Calculated properties

[PET-MAD-S 1.6+D3(BJ) (machine-learned potential)] NaHgPS₄ in I4̄: lowest Γ-point phonon frequency excluding acoustic modes (imaginary reported as negative) = 14.19 1/cm
[SCAN+rVV10] SrMg₂Sb₂ in I4/mmm: calculated VBM–CBM gap = 0.43 eV
[DFT-PBEsol] PbCd₅Se₆ in C2/m, lattice parameters set to PbSn₅Se₆ values (remark: doubtful: a control may not isolate what it is meant to, or may not be quite as described): lowest Γ-point phonon frequency excluding acoustic modes (imaginary reported as negative) = -39.21 1/cm
[DFT-HSE06] Co2AlGe2 in P-3m1, +2% biaxial strain in the (0001) plane, other dimensions held: electronic density of states near the Fermi level (within about 0.2 eV) = 0.255 states/eV per atom, energy difference ΔE with respect to the unstrained lattice = 8.939 meV per atom, avg. in-plane stress (+ = tension) = 5.397 GPa
[DFT-HSE06] PbAl₂Si₂O₈ in P3̄: calculated direct gap Eg,dir = 5.740 eV
[rVV10] PdTeO₃ in P2₁/m, -0.5% biaxial strain parallel to (001): lowest Γ-point phonon frequency excluding acoustic modes (imaginary reported as negative) = 84.96 1/cm
[LDA (VWN)] Rb₄AuBr₃ in Cmmm (remark: doubtful): orientationally averaged effective hole mass (harmonic average) = 3.342 m₀
[DFT-PBEsol] cubic Cs2NaAlF6 in Fm-3m, +2% biaxial strain in the (001) plane, other dimensions held (remark: without LO-TO splitting): highest-frequency Γ mode without LO–TO splitting = 511 1/cm
[DFT-r2SCAN] ordered Zr₀.₅Ti₀.₅Zn₂ in F4̄3m, +1.5% biaxial strain parallel to (001): average volume per atom = 16.0 Å³/atom
[GAM] chalcopyrite zinc silicon nitride, -1% biaxial strain parallel to (110): calculated direct gap Eg,dir = 3.898 eV
[rigid-ion Morse (force field)] MgAl2O4 in Cmcm, +0.75% uniaxial strain along [100]: energy difference ΔE with respect to the unstrained lattice = 0.630 meV per atom, uniaxial stress (tension positive) = 3.125 GPa
[MACE-MPA-0 (machine-learned potential)] LaIn₂NC₂ in P3̄m1: bulk modulus B0 = 99 GPa
[DFT-HSE06] K₂TeI₄ in I4/mmm (remark: doubtful: it includes the strain energy of another functional's geometry): enthalpy of formation = -1.04 eV/atom
[GFN1-xTB (tight binding)] w-BN in P63mc, -1.2% uniaxial strain along [11-20]: calculated VBM–CBM gap = 9.58 eV; vs observed: unstrained BN (hexagonal, P63/mmc): band gap 6.4 eV (approximate)
[DFT-r2SCAN] B₃N₂P in I4̄m2, +1.5% biaxial strain parallel to (110): lowest Γ-point phonon frequency excluding acoustic modes (imaginary reported as negative) = 363.8 1/cm
[PET-OMat-S (machine-learned potential)] Mg2SeS in P4/nmm, 4 + 4 superlattice: κl,avg (300 K) = 5.196 W/m-K, phonon thermal conductivity perpendicular to the c-axis at 300 K = 5.478 W/m-K, κL along the c axis at 300 K = 4.633 W/m-K, direction-averaged lattice contribution to the thermal conductivity at 300 K with every element isotopically pure = 5.298 W/m-K
[optB86b-vdW] AgCuBi in I4mm: average volume per atom = 19.9 Å³/atom
[PET-OMAD-S (machine-learned potential)] Ca₃AlN₃ in P4/mmm, -1% uniaxial deformation along [001]: energy difference ΔE with respect to the unstrained lattice = 0.694 meV per atom, uniaxial stress (tension positive) = -1.414 GPa
[DFT-HSE06] ordered In₀.₇₅Al₀.₂₅Sb₀.₇₅As₀.₂₅ in Pmm2: lowest Γ-point phonon frequency excluding acoustic modes (imaginary reported as negative) = 39.10 1/cm
[SevenNet-l3i5 (machine-learned potential)] BaY₂S₃ in P3̄m1: Hill shear modulus = 31.63 GPa, Hill-averaged Young's modulus = 82.52 GPa, elastic tensor component C11 = 106.7 GPa, elastic tensor component C12 = 44.02 GPa, elastic tensor component C13 = 56.44 GPa, elastic tensor component C33 = 106.7 GPa
[PET-OMAD-S (machine-learned potential)] In6GaAlP8 in R3m: Hill shear modulus = 32.62 GPa, Hill-averaged Young's modulus = 84.47 GPa, elastic tensor component C11 = 118.0 GPa, elastic tensor component C12 = 46.66 GPa, elastic tensor component C13 = 39.82 GPa, elastic tensor component C33 = 129.2 GPa
[DFT-r2SCAN] SiO2 in Ibam (remark: without LO-TO splitting): highest-frequency Γ mode without LO–TO splitting = 1230 1/cm; vs observed: SiO2 (rutile (stishovite), P42/mnm): highest zone-centre phonon 967 cm⁻¹ (Raman scattering)
[WC] Ti6Cd2Cu in Fmmm, +2.25% uniaxial strain along [010]: electronic density of states near the Fermi level (within about 0.2 eV) = 0.874 states/eV per atom
[HSEsol] Pb₄CGe₃ in P4̄m2, (001)-plane biaxial strain: +3%, cell clamped out of plane: electronic density of states near the Fermi level (within about 0.2 eV) = 0.234 states/eV per atom, energy difference ΔE with respect to the unstrained lattice = 17.73 meV per atom, avg. in-plane stress (+ = tension) = 3.216 GPa